DFT results

[SevenNet-0 (machine-learned potential)] SnCd4SiO8 (space group P2/m, No. 10): V/N = 12.3 Å³ per atom
[rSCAN] Re2Se3Te (space group P-3m1): DOS within ~0.4 eV of EF = 0.722 states/eV per atom
[CHGNet 0.3.0 (machine-learned potential)] Ni4B3 (space group C2/c, No. 15), +2% biaxial strain in (100), no Poisson relaxation: E_strain = 6.029 meV/atom, mean in-plane stress σ∥ (positive = tensile) = 5.846 GPa
[MACE-MPA-0 (machine-learned potential)] PbCo3MnGe3 (space group R3, No. 146): bulk modulus = 101 GPa
[PBE] SeMoO6 (space group P4/mmm): formation energy per atom = -0.88 eV atom⁻¹
[PBEsol] NbVCN (space group P4/mmm, No. 123), ε_biax = +2.4% in the (001) plane: DOS within ~0.2 eV of EF = 0.618 states/eV per atom, mean Fermi velocity ⟨vF⟩ = 5.027 10⁵ m/s, E_strain = 25.58 meV/atom, mean in-plane stress σ∥ (positive = tensile) = 16.69 GPa
[PBE+D3(BJ)] ZrPCl (space group P3m1, No. 156), ε_biax = -1.2% in the (0001) plane: (0001) out-of-plane strain = 0.522 %
[GW (G₀W₀@PBE)] thallium lead iodide (TlPbI3) (space group Pm-3m, No. 221): calculated lowest direct band-gap energy E_dir = 1.723 eV [measured: TlPbI3 (Cmcm): band gap 2.25 eV (single crystal)]